First-principles data

Task: estimate the PET-OMat-S (machine-learned potential) result for NbFe6Ge6 in P6/mmm (+3% shear strain between [1-100] and [0001]).
Answer: strain energy 2.673 meV atom⁻¹ and τ 2.076 GPa

Task: estimate the r²SCAN result for AlF3 in Pm-3m.
Answer: atomic volume 11.8 Å³ per atom
When AlF3 (R-3c) is measured, the volume is 10.92 Å³/atom (diffraction).

Q: What does GGA-PBEsol give for hexagonal close-packed Li?
A: The atomic volume is 20.0 Å³ per atom.
In experiments on it, the volume is 21.34 Å³/atom (78 K, diffraction).

Task: estimate the GW (G₀W₀@PBE) result for argutite (GeO₂) (at 4.5 GPa).
Answer: theoretical VBM–CBM gap 3.33 eV
Measurements on GeO2 (rutile, P42/mnm) at ambient pressure find a band gap of 4.6 eV.